DFT results

CoF₂ (P4₂/mnm); r2SCAN+U; atomic volume 11.7 A^3/atom; vs experimental value: volume 11.69 Å³/atom (diffraction)
Zr10In3Sb3 (P-62m); r2SCAN+rVV10; atomic volume 22.4 A^3/atom
MoGeSi (I4mm); r²SCAN; atomic volume 14.2 A^3/atom
Sc₃MoN₄ (I4̄3m); r²SCAN; atomic volume 10.9 A^3/atom